DFT results

With HSE06@PBE, we obtain for CdSnSi2O7 [C2] a theoretical band gap of 4.53 eV.
Calculations on tetragonal PtRuBe2 [P4/mmm, no. 123] (4 GPa) with GGA-PBEsol yield a volume of 10.6 Å³ per atom.
Calculations on cubic double perovskite BiBa2SbO6 with HSE06@PBE yield a theoretical smallest direct gap of 4.002 eV.
With SevenNet-l3i5 (machine-learned potential), we obtain for trigonal ordered HgHf0.5Zr0.5Si [P-3m1, no. 164] (remark: doubtful: it relaxed to a cell whose proportions differ from the given one's by over 8%) a formation energy of -0.05 eV per atom.
In experiments on unstrained Te (P3221), the highest zone-centre phonon is 142 cm⁻¹ (Raman). Calculations on trigonal Te ([1-100] axis strained uniaxially by -4.5%) with PET-OMat-S+D3(BJ) (machine-learned potential) (remark: without LO-TO splitting) yield a highest zone-center phonon frequency of 135 cm⁻¹.
With WC, we obtain for CaAl2 [Fd-3m] (on the lattice of BaAl2) (remark: doubtful) a density of states within about 0.2 eV of the Fermi level of 0.541 states/eV per atom.
Calculations on orthorhombic Mo2WNi [Cmm2, no. 35] ([100] axis strained uniaxially by -1.6%) with GGA-PBEsol yield a density of states within about 0.2 eV of the Fermi level of 0.762 states/eV per atom, a mean Fermi velocity of 4.724 10⁵ m/s, an energy relative to the unstrained cell of 2.300 meV/atom and a uniaxial stress, positive in tension of -3.459 GPa.
Calculations on tetragonal AlAgCo [I4mm, no. 107] with r²SCAN (remark: doubtful) yield a density of states within about 0.2 eV of the Fermi level of 0.448 states/eV per atom.
Calculations on rhombohedral ordered AgCl0.5Br0.5 [R-3m, no. 166] (-1.5% biaxial strain parallel to (0001)) with GGA-PBE (remark: without LO-TO splitting) yield a highest zone-center phonon frequency of 152 cm⁻¹.
Calculations on tetragonal ordered MgS0.5Se0.5 [P-4m2, no. 115] (+3.6% biaxial strain parallel to (001)) with HSE06@PBE yield a theoretical smallest direct gap of 3.551 eV.
With GGA-PBE, we obtain for monoclinic As3SbSeTe5 [Cm, no. 8] (remark: doubtful: the gap is so narrow that the bands may be inverted) a mean electron effective mass of 0.11 electron masses.
Calculations on orthorhombic CoFe3B2 [Fmm2, no. 42] ([010] axis strained uniaxially by +1.6%) with GGA-PBE yield a volume of 9.0 Å³ per atom.
With r²SCAN, we obtain for hexagonal ordered Rb1.5K0.5MnO3 [P63/mcm, no. 193] a net magnetic moment of 0.50 μB per atom.
Calculations on trigonal ScGa2B3P6 [P3m1, no. 156] with PET-OMAD-S (machine-learned potential) yield a volume of 15.8 Å³ per atom.
When unstrained ZrN (Fm-3m) is measured, the volume is 11.99 Å³/atom (diffraction). With PET-MAD-S 1.6 (machine-learned potential), we obtain for rock-salt ZrN [Fm-3m] (+3% uniaxial strain along [001]) a volume of 12.4 Å³ per atom.
With MACE-MPA-0 (machine-learned potential), we obtain for tetragonal NiRuSi4 [P4/mmm, no. 123] (remark: doubtful: it relaxed to a cell whose proportions differ from the given one's by over 8%) a shear modulus (Hill average) of 27.01 GPa, a Young's modulus (Hill average) of 76.89 GPa, an elastic constant C11 of 226.7 GPa, an elastic constant C12 of 122.0 GPa, an elastic constant C13 of 151.0 GPa and an elastic constant C33 of 207.1 GPa.
With GGA-PBEsol, we obtain for tetragonal ZnNiLa2Sb4 [P-4m2, no. 115] (2 GPa) a density of states within about 0.2 eV of the Fermi level of 0.307 states/eV per atom.
Calculations on trigonal ordered Al0.5In0.5GaO3 [P-3m1, no. 164] (+1.5% biaxial strain parallel to (10-10)) with GW (G0W0 from PBE) yield a theoretical smallest direct gap of 3.412 eV.
Calculations on orthorhombic TaAlS4 [Cmmm, no. 65] with PBE+rVV10L yield a theoretical band gap of 0.00 eV.
With TPSS, we obtain for orthorhombic VAlO2Se2 [Cmmm, no. 65] a density of states within about 0.2 eV of the Fermi level of 0.508 states/eV per atom, a spin polarisation near the Fermi level of 61.58 % and a largest spin moment on one atom of 1.516 μB.
Calculations on rhombohedral ordered InGa0.5Al0.5S3 [R3, no. 146] with GGA-PBE (remark: without LO-TO splitting) yield a highest zone-center phonon frequency of 347 cm⁻¹.
Calculations on a two-dimensional structure of ZrNBr with GGA-PBEsol yield an electron affinity of 4.74 eV.
Calculations on monoclinic ordered In0.375Ga0.625N [Pm, no. 6] (+1.5% biaxial strain parallel to (001)) with HSE06@PBE yield a theoretical band gap of 1.79 eV.
With PBE+D3(BJ), we obtain for trigonal In4PbTe7 [P-3m1, no. 164] (constrained to the PbBi4Te7 lattice) a mean distance to the nearest neighbour of 3.034 Å and a mean distance from the In site to its 6 nearest neighbours of 3.079 Å.
With TPSS, we obtain for tetragonal InThTe [P4/nmm, no. 129] (constrained to the ThBiTe lattice) a theoretical band gap of 0.00 eV.
With r²SCAN, we obtain for marcasite FeS2 [Pnnm, no. 58] ([001] axis strained uniaxially by +0.8%) a hole mass (harmonic mean over directions) of 0.870 m_e, an energy relative to the unstrained cell of 0.607 meV/atom and a uniaxial stress, positive in tension of 2.188 GPa.
Calculations on orthorhombic MoWTiTa [Pmmn, no. 59] ([100] axis strained uniaxially by -3%) with MACE-MPA-0 (machine-learned potential) yield an energy relative to the unstrained cell of 12.14 meV/atom and a uniaxial stress, positive in tension of -7.596 GPa.
Calculations on rhombohedral GaSc3O6 [R3, no. 146] with GGA-PBE (remark: doubtful) yield a hole mass (harmonic mean over directions) of 1.278 m_e.
Calculations on rhombohedral MgSiO3 [R3c, no. 161] (+1.2% biaxial strain parallel to (0001)) with rigid-ion Morse (force field) yield an energy relative to the unstrained cell of 4.188 meV/atom and a mean in-plane stress, positive in tension of 6.176 GPa.
With PET-OMat-S+D3(BJ) (machine-learned potential), we obtain for Ga4TeSe2S [P3m1] a lowest optical phonon at the zone centre (negative if imaginary) of 18.23 cm⁻¹.
Calculations on monoclinic WGePbO6 [P2, no. 3] (1 GPa) with HSE06@PBE yield a theoretical smallest direct gap of 4.899 eV.
With r2SCAN+rVV10, we obtain for PtPd2Ni5Si8 [Pm] (-4.5% biaxial strain in the (100) plane) a density of states within about 0.4 eV of the Fermi level of 0.264 states/eV per atom.